Compound & Space group & Case & Method & Result & observed \\
\hline
TlPbI3 (thallium lead iodide) & Cmcm, no. 63 & structure relaxed with r2SCAN+rVV10 & PBE0 & theoretical VBM–CBM gap 3.4 eV & band gap = 2.25 eV (single crystal) \\
TlSe-type thallium indium diselenide & - & - & revPBE+D3 & volume 27 Å³ per atom & volume = 27.90 Å³/atom (diffraction) \\
CrCl3 & C2/m & - & RPBE & volume 30 Å³ per atom & CrCl3 (P3212): volume = 22.60 Å³/atom (diffraction) \\
lacunar spinel Mo4GaS8 & F-43m, no. 216 & - & HSE06 & volume 18 Å³ per atom & volume = 17.77 Å³/atom (diffraction) \\
antimonselite (antimony selenide) & - & - & r2SCAN+D4 & longitudinal sound speed cl 2.71 km/s; vT 1.52 km/s; Debye temperature 159 K & Debye temperature = 240 K (80 K) \\
zinc-blende copper(I) fluoride & - & - & r2SCAN+D3 & volume 13 Å³ per atom & - \\
LiZnP (lithium zinc phosphide) & F-43m, no. 216 & - & vdW-DF2 & a-axis lattice constant 5.895 Å & a = 5.76 Å \\
α-bismuth triborate & C2, no. 5 & - & LDA, Reuss's bound, as under hydrostatic pressure & compression modulus 19 GPa & bulk modulus = 38 GPa (high-pressure powder XRD) \\
cubic Laves phase Rh2Y & - & - & HSEsol & a-axis lattice constant 7.405 Å & a = 7.488 Å (C15 Cu2Mg type) \\
LaB4 (lanthanum tetraboride) & P4/mbm, no. 127 & - & optB86b-vdW & formation enthalpy -0.6 eV/atom & - \\
Zn2MoO7Se & P21, no. 4 & - & vdW-DF-cx & formation enthalpy -1.5 eV/atom & - \\
iron aluminate spinel & - & - & r2SCAN0 & formation enthalpy -3.0 eV/atom & formation enthalpy = -470 kcal/mol, or -2.91 eV/atom (298 K) \\